| Formula | Symmetry | System | experimental value | Theory | Remark | Result |
|---|---|---|---|---|---|---|
| trigonal HfMnSb₂ (101̄0) surface | #164 | t_film = 10.3 Å | - | r2SCAN | - | electronic density of states near the Fermi level (within about 0.2 eV) 0.461 states/eV per atom; spin polarization P close to the Fermi level 9.85 %; max. atomic spin moment ms 3.871 μB |
| monoclinic NbV₂TiO₈ | #6 | - | - | PBEsol | - | V/N 16.8 Å3/atom |
| orthorhombic Al₂GaP₃ (110) surface | #20 | t_film = 5.2 Å | - | HSE06 | - | average nearest-neighbor distance ⟨dNN⟩ 2.280 Å; film thickness t from the outermost nuclear positions 4.719 Å; closest atom–atom distance 2.258 Å |
| Ti5Zn4Al | P4/mmm | - | - | HISS | - | calculated energy gap 0.00 eV |
| Sn2TiO4 | P42/mbc | Pd substituting for Sn, 1 in 8 | - | BLYP | doubtful: it includes the strain energy of another functional's geometry | energy of substitution 2.68 eV |
| monoclinic Hf₄Ca₄O₁₁ | #6 | Y replacing Hf (6-fold site), 1 out of 8 | - | HSE06 | - | a 5.585 Å; lattice parameter b 8.092 Å; c lattice constant 5.753 Å; mean dopant-site bond length (CN = 6) 2.232 Å; relative variation of the volume per atom 1.890 % |
| monoclinic Mo₄W₂Ta₂Ti | #12 | - | - | PBEsol | - | minimum optical phonon frequency ω_min at the Γ point (imaginary modes negative) 114.8 1/cm |
| skippenite (Bi₂Se₂Te) | - | Al replacing Bi, 1 out of 14 | undoped Bi2Se2Te (alloy, R-3m): band gap 0.25 eV (ARPES at 10-80 K) | DD-r2SCANH | - | calculated largest eigenvalue gap in the neighborhood of the Fermi level 1.389 eV; calculated energy of the lowest unoccupied state relative to the highest occupied state 1.389 eV |